Simulation summary

Q: What does PBEsol give for MgZnO2 in C2/m (at 5 GPa)?
A: The volume is 9.3 A^3/atom.

Q: What does PBEsol give for HfNi2Si2 in I4/mmm (-2% uniaxial strain along [001])?
A: The calculated VBM–CBM gap is 0.00 eV.

Q: What does SevenNet-0 (machine-learned potential) give for ordered Mg0.125Cd0.875O in P3m1?
A: The volume is 16.4 A^3/atom.

Q: What does LDA give for Sn2S3Se in P3m1 (at 1.5 GPa)?
A: The calculated VBM–CBM gap is 0.00 eV.

Q: What does r2SCAN give for MnVN2Br2 in P-6m2 (-0.75% biaxial strain in the (0001) plane)?
A: The electronic DOS in a window of about ±0.2 eV centered on the Fermi energy is 0.339 states/eV per atom, the spin polarisation in the vicinity of the Fermi level is 71.76 % and the largest atomic spin magnetic moment is 4.370 μ_B.

Task: estimate the r2SCAN result for InVP2Cl2 in Pm.
Answer: calculated VBM–CBM gap 0.57 eV

Task: estimate the PBE result for TaNb5P6 in Imm2 (-2.4% biaxial strain parallel to (010)).
Answer: longest center-to-vertex distance in the Ta coordination polyhedron 2.532 Å and εzz (z normal to the (010) plane) 2.094 %

Task: estimate the AM05 result for InBSb2 in R3m (P = 1.5 GPa).
Answer: electronic DOS in a window of about ±0.2 eV centered on the Fermi energy 0.236 states/eV per atom

Q: What does vdW-DF2 give for a sheet of Zr2Se3Te (remark: doubtful)?
A: The E_vac − EF is 5.16 eV.

Task: estimate the LDA result for SrTiO2Se in Pmm2.
Answer: calculated VBM–CBM gap 1.09 eV

Task: estimate the HSE06@PBE result for 2H-SnS2 in P-3m1 (-3% uniaxial strain along [11-20], other dimensions held).
Answer: calculated min. direct gap 2.704 eV
In experiments on unstrained SnS2 (P-3m1), the smallest direct gap is 2.88 eV (optical measurement).

Q: What does PBEsol give for PtPdSi2 in P21/m (-1% biaxial strain parallel to (010))?
A: The softest optical mode frequency at q = 0 (negative if unstable) is 63.48 cm^-1.

Q: What does MACE-MPA-0 (machine-learned potential) give for SnGe3Te4 in Cm (+1.2% biaxial strain in the (001) plane)?
A: The ΔE vs. the undeformed cell is 0.994 meV atom⁻¹ and the average in-plane stress (tensile positive) is 0.435 GPa.

Task: estimate the PBE result for TiSi in Cmcm.
Answer: mass density 3.713 g/cm^3, mean nearest-neighbour distance 2.581 Å, unit cell dimension a 3.472 Å, b lattice parameter 6.014 Å, c 6.505 Å and Ti-site bond length averaged over the 10 nearest neighbours 2.894 Å
Experimentally, TiSi (Pnma) has a density of 4.21 g/cm³ (X-ray).

Q: What does PBE give for cubic BaTiO3 in Pm-3m (remark: doubtful)?
A: The hole effective mass (harmonic mean over directions) is 1.140 m_0.

Q: What does r2SCAN give for MoIrGe2 in P21 (-2.4% biaxial strain in the (001) plane)?
A: The electronic DOS in a window of about ±0.2 eV centered on the Fermi energy is 0.552 states/eV per atom.

Q: What does LDA give for CdZnTe2 in P3m1 (+1.5% biaxial strain in the (0001) plane)?
A: The volume is 31.0 A^3/atom.

Task: estimate the PBE+D3(BJ) result for ordered InSe0.75S0.25 in P3m1.
Answer: heat of formation -0.50 eV/atom

Q: What does PBE+U give for EuY2Ni9Ga6 in P6/mmm?
A: The magnetization M is 0.39 Bohr magnetons per atom.

Q: What does PBE give for PtAgCu2 in R-3m (-1.6% uniaxial deformation along [0001])?
A: The ⟨ε⊥⟩ is 0.441 %.

Task: estimate the rSCAN result for B1 KI.
Answer: volume 44.5 A^3/atom
In the lab, KI (Fm-3m) shows a volume of 44.09 Å³/atom (diffraction).

Q: What does PBE give for AuCuSn2 in Imm2 ((100) plane strained biaxially by +3%, remaining dimensions unchanged)?
A: The calculated VBM–CBM gap is 0.00 eV.

Task: estimate the PBE+D3(BJ) result for AlVS4 in P-6m2.
Answer: mass density 3.371 g/cm^3, mean nearest-neighbour distance 2.372 Å, unit cell dimension a 3.266 Å, c 10.99 Å and Al-site bond length averaged over the 6 nearest neighbours 2.377 Å

Q: What does PBE give for MgZn2In2O6 in R3m (+0.8% biaxial strain parallel to (0001)) (remark: doubtful)?
A: The hole effective mass (harmonic mean over directions) is 2.843 m_0.